{"formula": "O6 Pb1 Ti2", "sg": "C2/m, No. 12", "xc": "r2SCAN+U", "incompressibility [GPa]": 159}
{"formula": "Ga1 O9 V3", "sg": "C2/c, No. 15", "xc": "r2SCAN+U+rVV10", "incompressibility [GPa]": 43}
{"formula": "Ti4C2O", "sg": "C2/m", "xc": "r2SCAN", "incompressibility [GPa]": 193}
{"formula": "Ba2 O6 Sr1 W1", "sg": "C2/m, No. 12", "xc": "r2SCAN", "incompressibility [GPa]": 114}
{"formula": "FeCo4Ni4", "sg": "P-3m1", "xc": "r2SCAN", "incompressibility [GPa]": 208}
{"formula": "N2 Sc3 Zn1", "sg": "P6_3/mmc, No. 194", "xc": "r2SCAN", "incompressibility [GPa]": 125}
{"formula": "MgCdTe2", "sg": "P-4m2", "xc": "r2SCAN", "incompressibility [GPa]": 39}
{"formula": "Al1 As1 Cd1 Se1", "sg": "Pmn2_1, No. 31", "xc": "r2SCAN", "incompressibility [GPa]": 61}
{"formula": "C2 Ta1 Y1", "sg": "R-3m, No. 166", "xc": "r2SCAN", "incompressibility [GPa]": 221}
{"formula": "Cu1 Ga1 S4 Zn2", "sg": "I-42m, No. 121", "xc": "r2SCAN+rVV10", "incompressibility [GPa]": 85}
{"formula": "Al1 Ge5 Mn6 Sc1", "sg": "P-6m2, No. 187", "xc": "r2SCAN", "incompressibility [GPa]": 120}
{"formula": "LiNbO3-type MgTiO3", "xc": "r2SCAN", "incompressibility [GPa]": 176, "observed": "MgTiO3 (R-3): bulk modulus = 161 GPa (single crystal, high-pressure single-crystal X-ray diffraction)"}
{"formula": "Mg2BN2Br", "sg": "C2/c", "xc": "r2SCAN", "incompressibility [GPa]": 75}
{"formula": "Cu1 Se1 Y2", "sg": "Cmcm, No. 63", "xc": "r2SCAN", "incompressibility [GPa]": 77}
{"formula": "Ca1 Mn2 O6 Sn1", "sg": "R3, No. 146", "xc": "r2SCAN+U", "incompressibility [GPa]": 148}
{"formula": "MgCd2Te3", "sg": "Cc", "xc": "r2SCAN", "incompressibility [GPa]": 39}
{"formula": "As1 Ga1 In1 P1", "sg": "R3m, No. 160", "xc": "r2SCAN", "incompressibility [GPa]": 70}
{"formula": "Hg1 O4 W1", "sg": "C2/c, No. 15", "xc": "r2SCAN", "incompressibility [GPa]": 80, "observed": "bulk modulus = 72.7 GPa (powder, high-pressure X-ray diffraction to 16 GPa)"}
{"formula": "delafossite YCuO2", "sg": "R-3m, No. 166", "xc": "r2SCAN", "incompressibility [GPa]": 128}
{"formula": "Cs1 F6 In1 Ni1", "sg": "Imma, No. 74", "xc": "r2SCAN+U", "incompressibility [GPa]": 49}
{"formula": "B1 Co1 Pr1", "sg": "P4/nmm, No. 129", "xc": "r2SCAN+rVV10", "incompressibility [GPa]": 68}
{"formula": "CoC2PO4NH6", "sg": "P-1, No. 2", "xc": "r2SCAN+rVV10", "incompressibility [GPa]": 34}
{"formula": "Bi1 Rb1 Se2", "sg": "R-3m, No. 166", "xc": "r2SCAN+rVV10", "incompressibility [GPa]": 38}
{"formula": "Cl2 I1 N1 Y2", "sg": "C2/m, No. 12", "xc": "r2SCAN+rVV10", "incompressibility [GPa]": 25}